| Crystal | Space group | System | experimental value | Method | Remark | Result |
|---|---|---|---|---|---|---|
| Nb₃CAs | Cmcm, No. 63 | - | - | N12 | - | density of states within about 0.2 eV of the Fermi level 0.552 states/eV per atom |
| SrPb₂Te₃ | P3̄m1, No. 164 | - | - | r2SCAN meta-GGA | - | hole mass (harmonic mean over directions) 0.267 m_e; median energy of the optical transitions 3.218 eV |
| V2FeCo3 | C2 | - | - | SOGGA11 | - | density of states within about 0.2 eV of the Fermi level 1.401 states/eV per atom; spin polarisation near the Fermi level -29.21 %; largest spin moment on one atom 1.924 μB |
| ZrMoWN3 | Imm2 | - | - | DFT (PBEsol) | - | density of states within about 0.2 eV of the Fermi level 0.493 states/eV per atom |
| Ag2ZnSiS2Se2 | C2 | - | - | r2SCAN meta-GGA | - | mean electron mass 0.18 m_e |
| GdI3 | - | sheet | - | HISS | - | calculated band gap 3.0 eV |
| LaAgSeSO₈ | P3m1, No. 156 | - | - | TPSSh | - | calculated smallest direct gap 3.871 eV |
| VRu3 | Pm-3m | - | - | r2SCAN meta-GGA | - | elastic constant C44 193.7 GPa; Poisson's ratio (Hill average) 0.290; longitudinal speed of sound in a polycrystal 6.723 km/s; transverse speed of sound in a polycrystal 3.654 km/s; elastic Debye temperature 510.4 K |
| B8 barium monoxide | - | -2% isotropic strain within the (101̄0) plane | unstrained BaO (phase not stated): electron mass 0.86 m_e (500 to 700 K, polaron, Hall mobility) | DFT-LDA | - | mean electron mass 0.50 m_e |
| scheelite-type strontium molybdate | - | - | formation enthalpy -369.8 kcal/mol (298 K) | DFT-LDA | doubtful: it includes the strain energy of another functional's geometry | energy of formation -3.0 eV/atom |
| magnesium metagermanate ilmenite | - | uniaxially strained by -0.5% along [0001] | unstrained MgGeO3 (R-3): volume 9.67 Å³/atom (diffraction) | HSE06 hybrid DFT | - | volume 10 Å³/atom |
| Ta₃TeSe₅ | Cm, No. 8 | - | - | r2SCAN+D3(BJ) | - | energy of formation -0.8 eV/atom |
| layered LiNiO2 | R-3m | - | - | MACE-MPA-0 (machine-learned potential) | - | volume 9 Å³/atom |
| Na₆H₄ClF | C2/m, No. 12 | - | - | r2SCAN meta-GGA | - | mean electron mass 0.51 m_e |
| Al₂TeS | P4/mmm, No. 123 | - | - | MACE-MPA-0 (machine-learned potential) | - | lowest optical phonon at the zone centre (negative if imaginary) -204.8 cm⁻¹ |
| V4Nb2MoWSe16 | Amm2 | - | - | optB88-vdW | - | largest spin moment on one atom 1.054 μB |
| HfTiSe₃Te | Cm, No. 8 | - | - | rev-vdW-DF2 | - | volume 25 Å³/atom |
| In2Al6As7Bi | P3m1 | - | - | r2SCAN meta-GGA | - | density of states within about 0.4 eV of the Fermi level 0.136 states/eV per atom |
| La₂TiZnAs₂O₂ | P4̄m2, No. 115 | - | - | HSE06 hybrid DFT | - | calculated band gap 0.0 eV |
| MgBeCd₄S₆ | Cm, No. 8 | at the lattice parameters of MgBeHg₄S₆ | - | r2SCANh | - | calculated smallest direct gap 2.883 eV |
| CeCo₃B₂ | P6/mmm, No. 191 | +2% isotropic strain within the (0001) plane | - | r2SCAN meta-GGA | - | strain normal to the (0001) plane -2.199 % |
| strontium pyrovanadate | Cmcm, No. 63 | - | Sr2V2O7 (P-1): band gap 2.97 eV (powder, UV-visible absorption edge) | DFT (PBEsol) | - | calculated band gap 1.2 eV |
| Sr₂FeZnO₆ | Fm3̄m, No. 225 | - | - | r2SCAN+SOC | - | net moment 0.4 μB/atom |
| SrCoZn3 | Pm-3m | at 15 GPa | - | DFT (PBEsol) | - | density of states within about 0.2 eV of the Fermi level 0.408 states/eV per atom |